DFT results

[r2SCAN] Cu₂GaAlSe₂S₂ (C2): volume = 20.0 Å³/atom
[r2SCAN+rVV10] La2GeCl2 (R-3m): volume = 30.6 Å³/atom
[LDA] Y₄NiS₃ (R-3m): volume = 20.1 Å³/atom
[r2SCAN] Hf₂InC MAX phase: volume = 17.6 Å³/atom
[r2SCAN+rVV10] Sc₂GeTe₄ (I-42d): volume = 29.6 Å³/atom
[r2SCAN] LaMg3Si8 (P-4m2): volume = 20.0 Å³/atom
[r2SCAN] Zr₆PdBi₂ (P-62m): volume = 22.8 Å³/atom
[r2SCAN+rVV10] PbO (Cmcm): volume = 19.1 Å³/atom; vs measured: PbO (P4/nmm): volume 19.64 Å³/atom (2 K, diffraction)
[r2SCAN] Ba₃Bi₄O₁₂ (Im-3m): volume = 16.5 Å³/atom
[r2SCAN+rVV10] BaBS₃ (P1): volume = 25.0 Å³/atom
[r2SCAN] Y2Sc2Ge2O (I4/mmm): volume = 19.8 Å³/atom
[r2SCAN] Tm3CrO6 (R-3): volume = 12.8 Å³/atom
[optB86b-vdW] Sr₂PtGa (R3m): volume = 32.8 Å³/atom
[r2SCAN] Ca₃Ir₄Ge₄ (I-43m): volume = 19.8 Å³/atom
[HSEsol] ZnAlAsS (R3m): volume = 20.9 Å³/atom
[r2SCAN+rVV10] Ag₂SbTe (P-6m2): volume = 24.1 Å³/atom
[r2SCAN+rVV10] Na₃Sr₃GaP₄ (P6₃mc): volume = 25.2 Å³/atom; vs measured: volume 25.49 Å³/atom (diffraction)
[r2SCAN] chalcopyrite CuGaSe₂ (I-42d): volume = 21.8 Å³/atom; vs measured: volume 21.76 Å³/atom (293 K, diffraction)
[HSE06] MnV₂O₅ (Cmcm): volume = 13.2 Å³/atom
[r2SCAN] Sr₂IrO₄ (I4₁/acd): volume = 13.9 Å³/atom; vs measured: volume 13.89 Å³/atom (diffraction)
[r2SCAN] Li₃MgAu₂ (C2/m): volume = 16.2 Å³/atom
[r2SCAN] RhSbO₄ (I4₁md): volume = 11.2 Å³/atom
[HSE06] MgCd7O8 (P3m1): volume = 15.7 Å³/atom
[HSE06] BeSiAsP (Cc): volume = 17.7 Å³/atom